Within PBEsol, YNaOS (P3m1) (remark: doubtful) is found to have an average electron effective mass of 0.48 mₑ.

Within PET-MAD-S 1.6 (machine-learned potential), Ag3AsSe3 (R3c, #161) (-2% biaxial strain in the (0001) plane) is found to have a strain energy of 1.698 meV atom⁻¹ and a mean in-plane stress σ_∥ (positive = tensile) of -0.497 GPa.

A 2D sheet of Bi2Te2Se (+1.6% biaxial strain in its plane) was studied in WC, where its hole effective mass m_h* harmonically averaged over directions equals 0.573 mₑ.

TaMo3C4 (Pm-3m, #221) (on the lattice of TaV3C4) was studied in AM05 (remark: doubtful), where its DOS within ~0.2 eV of E_F equals 0.496 states/eV per atom.

Ti12In2TlSn (P-6m2, #187) was studied in rev-vdW-DF2 (remark: doubtful: it includes the strain energy of another functional's geometry), where its E_f equals -0.16 eV per atom.

SnHf3O8 (Immm) was studied in PBEsol, where its volume equals 12.3 A^3/atom.

In experiments on Si (P63/mmc), a = 3.8, c = 6.28 Å (Si(IV), hexagonal hP4, 293 K, metastable phase). In experiments on Si (diamond type, Fd-3m), the density is 2.33 g/cm³. Within PBE, hexagonal diamond Si (P63/mmc) is found to have an a-axis length of 3.850 Å, a cell parameter along the c axis of 6.363 Å, a density ρ of 2.284 g/cm³, a mean NN distance of 2.363 Å, a shortest bond length from Si to its first coordination sphere of 2.363 Å and a longest Si–neighbour distance in the first coordination sphere of 2.380 Å.

Within SevenNet-l3i5 (machine-learned potential), niobium arsenide (I4_1md, #109) (+1.2% uniaxial strain along [001]) is found to have a min. optical phonon freq. at Γ (imag. as negative) of 127.7 cm-1.

Within AM05, perovskite strontium cobaltite (no spin) (remark: doubtful: it includes the strain energy of another functional's geometry) is found to have a total energy with respect to the ferromagnetically initialised solution of 428.0 meV per Co atom.

As measured, Ag (phase not stated) has a density of 10.5 g/cm³ (293 K, cubic). Within r2SCAN, silver (R-3m, #166) is found to have an a-axis length of 2.887 Å, a cell parameter along the c axis of 21.59 Å, a density ρ of 10.34 g/cm³, a mean NN distance of 2.887 Å, a shortest bond length from Ag to its first coordination sphere of 2.887 Å and a longest Ag–neighbour distance in the first coordination sphere of 2.924 Å.

YAlTaNbO8 (P2, #3) (on the lattice of YScTaNbO8) was studied in r2SCAN, where its mean NN distance equals 1.974 Å and its average distance from the Al site to its 6 nearest neighbors equals 2.026 Å.

Within PBEsol, In2ScGa2AlN6 (Cm, #8) (-0.5% uniaxial strain along [001]) is found to have an a-axis length of 12.21 Å, a b of 3.338 Å, a cell parameter along the c axis of 7.862 Å, a density ρ of 5.620 g/cm³, a mean NN distance of 1.973 Å and a shortest bond length from N to its first coordination sphere of 1.881 Å.

Within optB88-vdW, HfZr3Si4 (Pm) is found to have a calculated E_gap of 0.00 eV.

Within rev-vdW-DF2, Li2PbSnS5 (P3m1) is found to have a density ρ of 4.475 g/cm³, a mean NN distance of 2.580 Å, an a-axis length of 3.773 Å, a cell parameter along the c axis of 15.05 Å and an average distance from the Li site to its 6 nearest neighbors of 2.682 Å.

ordered Hf0.25Zr0.75O2 (Amm2, #38) (+3% biaxial strain in the (001) plane) was studied in LAK, where its calculated E_gap equals 4.20 eV.

rubidium germanium iodide (Pm-3m, #221) (at 2 GPa) was studied in HSE06@PBE, where its calculated smallest valence-to-conduction band gap at the same k-point equals 0.770 eV.

Within PBE, L11 PtCu (R-3m, #166) (+0.5% biaxial strain in the (0001) plane) is found to have a volume of 14.2 A^3/atom.

MnN (I-4m2) (+1.5% biaxial strain in the (001) plane) was studied in LAK, where its magnetic moment per atom equals 0.00 Bohr magnetons per atom.

Pt2Si3 (P6_3/mmc, #194) was studied in PBE, where its volume equals 16.2 A^3/atom.

Within PBEsol, SmLa (P4/mmm) is found to have a DOS within ~0.2 eV of E_F of 4.556 states/eV per atom, an avg. Fermi velocity v_F of 1.232 10⁵ m/s, a spin polarisation near the Fermi level of 70.90 % and a largest single-site spin moment (m_max) of 5.568 μ_B.

K2BaMgP2O8 (P-3m1) (-1.5% biaxial strain in the (0001) plane) was studied in HSE06@PBE, where its calculated smallest valence-to-conduction band gap at the same k-point equals 7.618 eV.

TaOTe (Cmmm, #65) was studied in SevenNet-0 (machine-learned potential) (remark: doubtful: it relaxed to a cell whose proportions differ from the given one's by over 8%), where its G_H equals 39.43 GPa and its modulus of elasticity (Hill average) equals 107.7 GPa.

Within r2SCAN+rVV10, AlGe2TaO6 (P4/mmm, #123) is found to have a calculated E_gap of 1.57 eV.

Within r2SCAN, cesium thallium trichloride (Fm-3m, #225) (+2% uniaxial strain along [110]) is found to have a density ρ of 4.221 g/cm³, a mean NN distance of 2.901 Å, a shortest bond length from Cl to its first coordination sphere of 2.603 Å, a longest Cl–neighbour distance in the first coordination sphere of 2.987 Å and a ⟨ε_⊥⟩ of -0.755 %.

In experiments on NaSbO3 (R-3), the volume is 12.92 Å³/atom (diffraction). sodium antimonate (Pm-3m, #221) was studied in MACE-MPA-0 (machine-learned potential), where its volume equals 12.5 A^3/atom.

CuZnO2 (P3m1, #156) was studied in PBEsol, where its DOS within ~0.2 eV of E_F equals 0.642 states/eV per atom and its avg. Fermi velocity v_F equals 2.211 10⁵ m/s.

Within SCAN, ordered Cd0.2Mg0.8O (I-4m2, #119) (-2.4% biaxial strain in the (001) plane, other dimensions held) is found to have a calculated E_gap of 2.40 eV.

zuktamrurite (iron diphosphide) (+3% biaxial strain in the (001) plane) was studied in LDA (remark: doubtful: the gap is so narrow that the bands may be inverted), where its hole effective mass m_h* harmonically averaged over directions equals 3.661 mₑ.

Within r2SCAN, ordered Hf0.5Zr0.5Si (Pmm2, #25) is found to have a DOS within ~0.4 eV of E_F of 0.361 states/eV per atom.

Within HSE06, a 2D sheet of ordered WSe1.5Te0.5 (+2% biaxial strain in its plane) is found to have a calculated smallest valence-to-conduction band gap at the same k-point of 1.656 eV.

Within PW91, Sr2GaAl2Ge (Pmm2, #25) (-0.75% biaxial strain in the (100) plane) is found to have a DOS within ~0.2 eV of E_F of 0.339 states/eV per atom.

IrPd2NiGe2 (P-4m2, #115) (+2.4% uniaxial strain along [100], other dimensions held) was studied in PBEsol, where its mean NN distance equals 2.430 Å, its shortest bond length from Ge to its first coordination sphere equals 2.425 Å and its longest Ge–neighbour distance in the first coordination sphere equals 2.740 Å.